Compound, Space group, System, Functional, Remark, Result, lab value
Ba-Rh-Sn compound BaRh₂Sn, R3̄m, -, AM05, -, heat of formation -0.38 eV atom⁻¹, -
La2PtPdP2, P-6m2, -2% biaxial strain in the (0001) plane, LDA, -, V/N 19.8 Å^3/atom, -
Y₄AsN₃, Pm3̄m, -, r²SCAN, doubtful: the cell and its end members may not have kept one structure, energy relative to the composition-weighted average of YN and YAs in their Fm3̄m forms 421.9 meV atom⁻¹, -
Pb₂Cd₂S₃Se, R3̄m, "[11̄00], [0001] shear strain component = +3.6%", DSH+SOC, -, calculated smallest valence-to-conduction band gap at the same k-point 1.070 eV, -
A15 Nb3Sn, Pm-3n, -2% uniaxial strain along [111], v2-sregTM, -, electronic density of states near the Fermi level (within about 0.2 eV) 1.346 states/eV per atom, -
ZnTe (zinc telluride), -, "[110], [001] shear strain component = +3%", evGW0@r2SCAN, -, calculated VBM–CBM gap 2.44 eV, "unstrained ZnTe (zincblende, F-43m): band gap = 2.3 eV"
Ga₂Sb (gallium antimonide), P6₃/mmc, uniaxial [0001] strain of +1.2%, GGA-PBEsol, without LO-TO splitting, highest phonon wavenumber at q = 0 (without LO–TO splitting) 143 cm-1, -
Ca₄SnN₄ (calcium tin nitride), P1̄, -, GGA-PBEsol, without LO-TO splitting, highest phonon wavenumber at q = 0 (without LO–TO splitting) 620 cm-1, -
tetragonal SrMoO₄, -, -, r²SCAN, -, V/N 14.6 Å^3/atom, volume = 14.59 Å³/atom (diffraction)
LuZnPO, R3̄m, -, GGA-PBEsol, -, calculated smallest valence-to-conduction band gap at the same k-point 0.975 eV, -
β-WSi₂, -, uniaxial [11̄00] strain of -0.5%, r²SCAN, -, lowest Γ-point phonon frequency excluding acoustic modes (imaginary reported as negative) 161.5 cm-1, -
Y-Ag-In compound YAg₂In₄, P4/mmm, -, GGA-PBEsol, -, V/N 22.5 Å^3/atom, -
cubic V₃Si, -, uniaxial [110] strain of -2%, r²SCAN, -, V/N 12.7 Å^3/atom, unstrained V3Si (Pm-3n): volume = 13.30 Å³/atom (diffraction)
Fr₂RhF₅ (francium rhodium fluoride), P4/mmm, -3% (001) biaxial strain, r²SCAN, -, calculated VBM–CBM gap 0.54 eV, -
MgZn₄SeTe₄, Imm2, uniaxial [001] strain of -1.2%, MACE-MPA-0 (machine-learned potential), -, "elastic strain energy 0.403 meV atom⁻¹; σ (uniaxial, tension positive) -0.358 GPa", -
hexagonal β-CuCNS, -, +1% (101̄0) biaxial strain, r²SCAN, without LO-TO splitting, highest phonon wavenumber at q = 0 (without LO–TO splitting) 2196 cm-1, "unstrained CuCNS (3-layer polytype, R3m): highest zone-centre phonon = 2173 cm⁻¹ (powder, Raman)"
CsPbTlCl₆ (cesium lead thallium chloride), P312, +1% (112̄0) biaxial strain, mBEEF, -, V/N 38.1 Å^3/atom, -
Rb₂H₂Te, C2/c, +1.6% (100) biaxial strain, r²SCAN, -, V/N 31.5 Å^3/atom, -
CaWO4, I41/a, -, LDA, -, heat of formation -2.96 eV atom⁻¹, formation enthalpy = -1641 kJ/mol (tetragonal)
Y-Pd-Zn-Ga compound YPd₂ZnGa₂, P3̄m1, -, PET-OMat-S (machine-learned potential), -, G_Hill 28.30 GPa; VRH Young's modulus 77.27 GPa; elastic stiffness coefficient c11 169.0 GPa; elastic stiffness coefficient c12 84.92 GPa; elastic stiffness coefficient c13 65.61 GPa; elastic stiffness coefficient c33 114.2 GPa, -
Au-Sn compound AuSn, P6̄m2, using the AuAl cell parameters, GGA-PBEsol, without LO-TO splitting, highest phonon wavenumber at q = 0 (without LO–TO splitting) 208 cm-1, -
NbRu₃Si₄ (niobium ruthenium silicide), R3, -, optB88-vdW, doubtful: it includes the strain energy of another functional's geometry, heat of formation -0.42 eV atom⁻¹, -
Ag₄Br₂I₃Cl₃, Cm, -, r2SCAN+D3(BJ), -, V/N 28.6 Å^3/atom, -
ordered Mg₀.₂₅Zn₀.₇₅Te, P4̄m2, -, GGA-PBEsol, -, heat of formation -0.49 eV atom⁻¹, -
SrNiCuSi (strontium nickel copper silicide), P6̄m2, -, SCAN, doubtful: it includes the strain energy of another functional's geometry, heat of formation -0.41 eV atom⁻¹, -
CoInSi (cobalt indium silicide), P2₁/m, +2% (010) biaxial strain, HSE06, -, calculated VBM–CBM gap 0.00 eV, -
Y₃ZrTi₂N₆ (yttrium zirconium titanium nitride), C2/m, -, AM05, -, electronic density of states near the Fermi level (within about 0.4 eV) 0.321 states/eV per atom, -
Lu2IrNi3, R-3m, -, vdW-DF-cx, -, V/N 15.0 Å^3/atom, -
Y-Pd-Cd compound YPdCd₄, F4̄3m, -, r2SCAN+SOC, -, V/N 21.1 Å^3/atom, -
Mg2CdZnSe4, R3m, -, LDA, -, V/N 24.9 Å^3/atom, -
Y₂CuZnAs₂O₂, P4̄m2, +0.8% (110) biaxial strain, HSE06, without LO-TO splitting, highest phonon wavenumber at q = 0 (without LO–TO splitting) 537 cm-1, -
K₃InNb₂O₈ (potassium indium niobium oxide), P3̄m1, -, r2SCAN+D3(BJ)-ATM, -, heat of formation -2.47 eV atom⁻¹, -